First-principles data

Task: estimate the DFT (PBEsol) result for lonsdaleite (carbon) (P6_3/mmc, No. 194).
Answer: Debye temperature (elastic) 2241 K
Experimentally, C (Fd-3m) has a Debye temperature of 2230 K (compiled low-temperature limit).

Q: What does r2SCAN meta-GGA give for hexagonal hafnium molybdenum nitride HfMoN2 (P-6m2, No. 187)?
A: The Debye temperature (elastic) is 519.8 K.

Task: estimate the DFT (PBEsol) result for anatase TiO2 (I41/amd).
Answer: Debye temperature (elastic) 571.5 K
In the lab, TiO2 (phase not stated) shows a Debye temperature of 758 K (approximate).

Q: What does DFT (PBEsol) give for trigonal ordered AlAs0.5P0.5 (P3m1, No. 156)?
A: The Debye temperature (elastic) is 434.7 K.

Task: estimate the DFT (PBEsol) result for In (I4/mmm) (at 2 GPa).
Answer: Debye temperature (elastic) 120.4 K
Experiment gives In (I4/mmm) at ambient pressure a Debye temperature of 108 K (low-temperature value).

Q: What does DFT (PBEsol) give for trigonal ordered Sn0.25Si0.75 (P3m1, No. 156) (+2% (0001) biaxial strain)?
A: The Debye temperature (elastic) is 390.0 K.

Task: estimate the DFT (PBE) result for tetragonal CdZn2SSe2 (I-4m2, No. 119).
Answer: Debye temperature (elastic) 249.5 K

Task: estimate the PET-OMAD-S (machine-learned potential) result for hawleyite (cadmium sulfide).
Answer: Debye temperature (elastic) 212.7 K
Experimentally, CdS (P63mc) has a Debye temperature of 219 K.